{"formula": "MnPt6In", "sg": "P4/mmm", "xc": "PET-OMat-S (machine-learned potential)", "volume [Å³ per atom]": 15.8}
{"formula": "Sc5Ga3", "sg": "P63/mcm", "xc": "MACE-MPA-0 (machine-learned potential)", "volume [Å³ per atom]": 21.3}
{"formula": "Ag4CuAl5", "sg": "P4/mmm", "xc": "MACE-MPA-0 (machine-learned potential)", "volume [Å³ per atom]": 16.0}
{"formula": "ZnS", "sg": "P42/mnm", "xc": "PBEsol", "volume [Å³ per atom]": 20.3, "expt.": "ZnS (4-layer polytype, P63mc): volume = 19.81 Å³/atom (diffraction)"}
{"formula": "Ti4GaC2S", "sg": "P-6m2", "xc": "PBEsol", "volume [Å³ per atom]": 12.7}
{"formula": "Nb3TiN3", "sg": "Immm", "xc": "r2SCAN+rVV10", "volume [Å³ per atom]": 11.5}
{"formula": "TaWSi", "sg": "P-62m", "xc": "PET-OMat-S (machine-learned potential)", "volume [Å³ per atom]": 15.5}
{"formula": "LaAgN", "sg": "P4/nmm", "xc": "MACE-MPA-0 (machine-learned potential)", "remark": "doubtful: it relaxed to a cell whose proportions differ from the given one's by over 8%", "volume [Å³ per atom]": 24.6}
{"formula": "TiPd2Ag4", "sg": "C2/m", "case": "-1% uniaxial strain along [010]", "xc": "PBEsol", "volume [Å³ per atom]": 15.8}
{"formula": "Ti4Ag3AuCd8", "sg": "I4/mmm", "xc": "PBEsol", "volume [Å³ per atom]": 18.4}
{"formula": "Hf2VS2Se4", "sg": "P-3m1", "case": "+1.6% uniaxial strain along [0001]", "xc": "r2SCAN+rVV10", "volume [Å³ per atom]": 23.1}
{"formula": "La4PbAsTe2", "sg": "P2/m", "xc": "PBEsol", "volume [Å³ per atom]": 32.3}
{"formula": "Mo6Al7", "sg": "R-3m", "xc": "r2SCAN+D3(BJ)", "volume [Å³ per atom]": 14.6}
{"formula": "UAs2O6", "sg": "P-3m1", "xc": "MS0", "volume [Å³ per atom]": 11.8}
{"formula": "CuZrP2", "sg": "P4/nmm", "xc": "mBEEF", "volume [Å³ per atom]": 14.9}
{"formula": "Ta6HgAu", "sg": "P4/mmm", "xc": "PET-OMAD-S (machine-learned potential)", "volume [Å³ per atom]": 17.7}
{"formula": "FeCoPd4Ni5", "sg": "Cm", "xc": "EAM (force field)", "volume [Å³ per atom]": 12.6}
{"formula": "ZrGeO4", "sg": "Cmmm", "xc": "PBEsol", "volume [Å³ per atom]": 11.1, "expt.": "ZrGeO4 (I41/a): volume = 10.41 Å³/atom (diffraction)"}
{"formula": "Mn3Ga", "sg": "P63/mmc", "case": "at 4 GPa", "xc": "PBEsol", "remark": "not the ground state", "volume [Å³ per atom]": 11.1}
{"formula": "21H-SiC", "sg": "P3m1", "case": "-2% biaxial strain in the (0001) plane", "xc": "SevenNet-0 (machine-learned potential)", "volume [Å³ per atom]": 10.2, "expt.": "unstrained SiC (R3m): volume = 10.33 Å³/atom (diffraction)"}
{"formula": "ordered Cd0.75Hg0.25Te", "sg": "R3m", "xc": "r2SCAN", "volume [Å³ per atom]": 35.3}
{"formula": "In2Al2NAs3", "sg": "P3m1", "xc": "r2SCAN", "volume [Å³ per atom]": 22.1}
{"formula": "ordered Bi4Se0.5S2.5", "sg": "C2/m", "xc": "rev-vdW-DF2", "volume [Å³ per atom]": 28.7}
{"formula": "AgNi2AlTe4", "sg": "I-42m", "xc": "r2SCAN", "volume [Å³ per atom]": 26.5}